Compound & Symmetry & Theory & Result & experiment \\
\hline
Cs2Ce(BO3)2 & R-3m & r²SCAN & electrons per atom (filled shells, Cs 5p) 5.9; band centre from the valence band top (filled shells, Cs 5p) -6.97 eV; electrons per atom (filled shells, Ce 5d) 1.5; band centre from the valence band top (filled shells, Ce 5d) -3.51 eV; electrons per atom (filled shells, Ce 4f) 0.9; band centre from the valence band top (filled shells, Ce 4f) -1.77 eV & - \\
C12H16N6NiO2S2 & P-1 & r²SCAN+rVV10 & volume 10.3 Å³ per atom & volume 11.05 Å³/atom (293 K, diffraction) \\